First-principles data

MACE-MPA-0+D3(BJ) (machine-learned potential) run on LiScNiPb (#216) finished: min. optical phonon freq. at Γ (imag. as negative) = 172.5 1/cm
rSCAN run on ZrNbGe2Sb2 (#99) finished: D(E) averaged from about 0.2 eV below to about 0.2 eV above EF = 0.269 states/eV per atom
evGW0@PBEsol run on In2AlN3 (#119) finished: calculated minimum direct band gap = 1.211 eV
DFT-LDA run on LiN3 (R-3m) finished: electron effective mass = 1.45 m0
DFT (PBEsol) run on 4H-silver, (0001) biaxial strain, ε = -2% finished: min. optical phonon freq. at Γ (imag. as negative) = 49.66 1/cm
WC run on ScSbSe3 (P21/m) finished: calculated minimum direct band gap = 0.892 eV
HSE06 hybrid DFT run on Ga4P3As (P3m1) finished: E_f = -0.49 eV atom⁻¹
DFT-LDA run on Ga2Al3P3As2 (Imm2), at 2 GPa finished: calculated minimum direct band gap = 1.418 eV
DFT (PBEsol) run on Nb3Al5As (#5) finished: incompressibility = 139 GPa
DFT (PBEsol) run on RbKTl2Cl4 (#10) finished: E_f = -1.48 eV atom⁻¹
MACE-MPA-0 (machine-learned potential) run on Zr2RuSi2 (#71) finished: modulus of rigidity (Hill average) = 87.38 GPa, polycrystalline Young's modulus (Hill) = 222.7 GPa, Poisson's ratio (Voigt–Reuss–Hill average) = 0.274, isotropic aggregate VP = 6.500 km s⁻¹, transverse sound velocity vt of the polycrystalline aggregate = 3.626 km s⁻¹, elastic Debye temperature θD = 467.7 K
DFT (PBEsol) run on post-perovskite magnesium metagermanate, +2% (010) biaxial strain, out-of-plane dimension fixed (remark: without LO-TO splitting) finished: maximum zone-center phonon frequency (no LO-TO splitting) = 683 1/cm [lab value: unstrained MgGeO3 (R-3): highest zone-centre phonon 722 cm⁻¹ (powder, Raman and infrared spectroscopy)]
rVV10 run on hafnium triselenide (HfSe3) (#11), (001) biaxial strain, ε = -0.5% (remark: doubtful: the gap is so narrow that the bands may be crossed or inverted) finished: calculated electronic band gap = 0.02 eV [lab value: unstrained HfSe3 (ZrSe3 type, P21/m): optical gap 1.02 eV (diffuse reflectance spectroscopy)]
SG4 run on Ag3Au3Zn4 (C2/m) finished: volume per atom = 15.5 Å³/atom
HSE06 hybrid DFT run on Mn2SiMoC4 (#156) finished: D(E) averaged from about 0.2 eV below to about 0.2 eV above EF = 0.200 states/eV per atom, spin polarization ratio near the Fermi energy = 32.62 %, largest atomic spin magnetic moment = 3.395 Bohr magnetons
r²SCAN+D4 run on MgCuZn2 (#65), cell parameters taken from MgAgZn2 finished: calculated electronic band gap = 0.00 eV
HSE06 hybrid DFT run on CoIrGe2 (#31), under uniaxial strain of -1% in the [010] direction (remark: doubtful: it relaxed to a cell whose proportions differ from the given one's by over 8%; without LO-TO splitting) finished: maximum zone-center phonon frequency (no LO-TO splitting) = 312 1/cm
r2SCAN meta-GGA run on La2CuAuZn4Ge2 (#38) finished: volume per atom = 19.5 Å³/atom
PET-MAD-S 1.6 (machine-learned potential) run on LiSe2 (P21/c) (remark: without LO-TO splitting) finished: maximum zone-center phonon frequency (no LO-TO splitting) = 356 1/cm
HSE06 hybrid DFT run on Pb6Se5 (#12) finished: volume per atom = 30.5 Å³/atom
DFT (PBEsol) run on Ba3SSe2 (#71) finished: calculated minimum direct band gap = 2.012 eV
HSEsol run on Ni4Au (#166), 6 GPa (remark: doubtful: the cell isn't fully relaxed) finished: calculated electronic band gap = 0.00 eV
r2SCAN meta-GGA run on Zn2HfSnO6 (R3) finished: volume per atom = 11.5 Å³/atom
HSE06 hybrid DFT run on D03 Cu3Al, (111) biaxial strain, ε = +2% (remark: without LO-TO splitting) finished: maximum zone-center phonon frequency (no LO-TO splitting) = 289 1/cm